* ZrTiSnSe<sub>6</sub> (P3m1, no. 156): r2SCAN+rVV10 mean atomic volume 24.8 A^3/atom
* CuSiP<sub>2</sub> (I-42d, no. 122): vdW-DF2 mean atomic volume 19.4 A^3/atom
* orthorhombic V<sub>2</sub>O<sub>5</sub> (Pmmn, no. 59), uniaxial strain ∥ [010]: +4.5%: r²SCAN mean atomic volume 12.6 A^3/atom [measured: unstrained V2O5 (Pmmn): volume = 12.65 Å³/atom (diffraction)]
* Y<sub>2</sub>ScInO (P4/mmm, no. 123): GGA-PBEsol mean atomic volume 19.8 A^3/atom
* TiSiO<sub>4</sub> (Cmmm, no. 65): GGA-PBEsol mean atomic volume 9.1 A^3/atom
* LaIr<sub>2</sub>B<sub>2</sub>N (I4/mmm, no. 139), uniaxial strain ∥ [001]: +1.6%: GGA-PBEsol mean atomic volume 12.6 A^3/atom
* Sc<sub>3</sub>Y<sub>2</sub>N<sub>5</sub> (Immm, no. 71): PET-OMAD-S (machine-learned potential) mean atomic volume 12.4 A^3/atom
* Ag<sub>2</sub>InSnSb<sub>2</sub> (R3m, no. 160): r²SCAN mean atomic volume 25.7 A^3/atom